1. SnLi4 [No. 166]: derived from the RPA on formation and cohesion (on PBEsol's orbitals) ΔE_f per Li atom (RPA) -0.48 eV
2. Ni4LaB4 [No. 86]: r2SCAN D_calc 7.05 g cm⁻³, cohesive energy 5.66 eV/atom, density of states at the Fermi level 0.33 per eV per atom
3. LaMn2O6H [No. 8]: r2SCAN+rVV10 net spin moment 0.00 μB/atom
4. YSbO2S [No. 11]: PBE ΔH_f -2.10 eV/atom
5. GdIr2 [Fd-3m]: r2SCAN D_calc 16.62 g cm⁻³, decomposition energy (negative if stable) -170 meV atom⁻¹, cohesive energy 6.92 eV/atom, density of states at the Fermi level 0.46 per eV per atom
6. AlZnSbTe [No. 160]: HSE06 with spin-orbit coupling theoretical bandgap 1.80 eV
7. ordered Cs0.5Li0.5RuO3 [No. 162]: r2SCAN+rVV10 atomic volume 15.9 Å3/atom
8. CuPrSe2 [No. 14]: r2SCANh ΔH_f -1.53 eV/atom
9. chromium selenide bromide [No. 216]: PBE ΔH_f -0.65 eV/atom
10. VTa3Ti4 [No. 229]: r2SCAN D_calc 9.43 g cm⁻³, decomposition energy (negative if stable) 155 meV atom⁻¹, cohesive energy 5.78 eV/atom, density of states at the Fermi level 1.64 per eV per atom
11. lithium metaantimonate [No. 12]: r2SCAN atomic volume 11.6 Å3/atom [experimental value: LiSbO3 (Pnna): volume = 10.78 Å³/atom (diffraction)]
12. CuRb2I3 [No. 62]: HSEsol ΔH_f -1.21 eV/atom
13. Al5Co2 [No. 194]: r2SCAN atomic volume 13.5 Å3/atom [experimental value: volume = 13.67 Å³/atom (diffraction)]
14. Cr5V3O16 [C2]: r2SCAN+U net spin moment 0.54 μB/atom
15. BiPb3Cs3Sb2 [No. 156]: HSE06 theoretical bandgap 0.59 eV
16. KAlBO3F [No. 150]: r2SCAN ΔH_f -2.97 eV/atom
17. inverse perovskite lithium strontium hydride: r2SCAN atomic volume 10.9 Å3/atom
18. CrBe2NaO4 [No. 166]: r2SCAN+U largest atom-resolved magnetic moment 2.37 μ_B, spontaneous magnetization 0.00 T, energy advantage of parallel spin alignment over the best alternative arrangement -83 meV per magnetic atom
19. AlHSe [C2/m]: r2SCAN+rVV10 D_calc 3.44 g cm⁻³, decomposition energy (negative if stable) 0 meV atom⁻¹, cohesive energy 3.51 eV/atom
20. ThCs2Cl6 [No. 164]: G₀W₀@r2SCAN, before the exciton theoretical G₀W₀ quasiparticle gap (excitonic effects neglected) 7.91 eV
21. B2 AuY [No. 221]: r2SCAN net spin moment 0.00 μB/atom
22. HfBr2Cl [No. 38]: HSEsol ΔH_f -1.62 eV/atom
23. Ta2O3I4 [No. 80]: r2SCAN atomic volume 31.2 Å3/atom
24. Al3B2P5O20 [No. 4]: HSE06 theoretical bandgap 7.82 eV
25. CoOs2Ge [No. 140]: r2SCAN theoretical bandgap 0.00 eV
26. NiZrHf [No. 62]: r2SCAN ΔH_f -0.30 eV/atom
27. BiPd2Mg [No. 225]: PBE net spin moment 0.00 μB/atom
28. Cu2EuSi2 [No. 139]: r2SCAN net spin moment 0.00 μB/atom
29. (C3H3N3)2(I2) [P-1]: r2SCAN+D4 decomposition energy (negative if stable) 309 meV atom⁻¹
30. Cs2NaGaP2 [Ibam]: r2SCAN+rVV10 incompressibility 24 GPa
31. CePbSr4O8 [No. 10]: r2SCAN ΔH_f -2.80 eV/atom
32. CrPdKF6 [No. 166]: r2SCAN+U largest atom-resolved magnetic moment 2.44 μ_B, spontaneous magnetization 0.43 T